Q: What does PBEsol give for Sn2Pd2Ba (space group C2/m, no. 12) (uniaxial [100] strain of +0.8%) (remark: without LO-TO splitting)?
A: The highest zone-center phonon frequency is 186 cm-1.

Task: estimate the PBEsol result for fergusonite NbLuO4 (space group C2/c, no. 15) (uniaxial [100] strain of +1.6%) (remark: without LO-TO splitting).
Answer: highest zone-center phonon frequency 791 cm-1

Task: estimate the r2SCAN result for Al4Ga3P7 (space group I-4m2, no. 119) (remark: without LO-TO splitting).
Answer: highest zone-center phonon frequency 491 cm-1

Task: estimate the PET-OMat-S (machine-learned potential) result for HgCdZn2S3Se (space group Amm2, no. 38) (under biaxial strain of +2.25% in the (100) plane, other dimensions fixed) (remark: without LO-TO splitting).
Answer: highest zone-center phonon frequency 264 cm-1

Q: What does PBEsol give for HfZrNb2Ge2 (space group I4mm) (remark: without LO-TO splitting)?
A: The highest zone-center phonon frequency is 292 cm-1.

Task: estimate the PBEsol result for AlZn2SrGe (space group I4mm, no. 107) (remark: without LO-TO splitting).
Answer: highest zone-center phonon frequency 323 cm-1

Task: estimate the r2SCAN result for CaBa3S4 (space group P4/mmm, no. 123) (at the lattice parameters of Ba3CaSe4) (remark: without LO-TO splitting).
Answer: highest zone-center phonon frequency 262 cm-1

Q: What does PET-MAD-S 1.6 (machine-learned potential) give for Hg2Mg2Se3Te (space group P-4m2) (+1.6% biaxial strain in the (100) plane) (remark: without LO-TO splitting)?
A: The highest zone-center phonon frequency is 296 cm-1.

When InP (zincblende, F-43m) is measured, the highest zone-centre phonon is 308.2 cm⁻¹ (4.2 K, quoted from earlier work).
Q: What does r2SCAN give for InP (space group P42/mnm, no. 136) (remark: without LO-TO splitting)?
A: The highest zone-center phonon frequency is 348 cm-1.

Measurements on unstrained CrSi2 (P6422) find a highest zone-centre phonon of 456 cm⁻¹ (single crystal, 295 K, circularly polarised Raman).
Q: What does rev-vdW-DF2 give for CrSi2 (space group Fddd) (+3% biaxial strain in the (001) plane) (remark: without LO-TO splitting)?
A: The highest zone-center phonon frequency is 494 cm-1.

Q: What does PBEsol give for Sn2Ba4SeS7 (space group P1, no. 1) (remark: without LO-TO splitting)?
A: The highest zone-center phonon frequency is 360 cm-1.

Task: estimate the PBEsol result for AlCaLa2 (space group P4mm, no. 99) (remark: without LO-TO splitting).
Answer: highest zone-center phonon frequency 215 cm-1

Q: What does PBEsol give for Al3Ag (space group Pmmm, no. 47) (remark: without LO-TO splitting)?
A: The highest zone-center phonon frequency is 297 cm-1.

Q: What does PET-OMAD-S+D3(BJ) (machine-learned potential) give for Cd2Mg4Te3S3 (space group P1, no. 1) (remark: without LO-TO splitting)?
A: The highest zone-center phonon frequency is 364 cm-1.

Q: What does SevenNet-l3i5 (machine-learned potential) give for PtPdH6 (space group R-3, no. 148) (+0.8% equibiaxial strain in (10-10)) (remark: without LO-TO splitting)?
A: The highest zone-center phonon frequency is 1596 cm-1.

Task: estimate the PET-OMat-S (machine-learned potential) result for Y4AsP2Se (space group P2/m, no. 10) (+1.5% equibiaxial strain in (001)) (remark: without LO-TO splitting).
Answer: highest zone-center phonon frequency 287 cm-1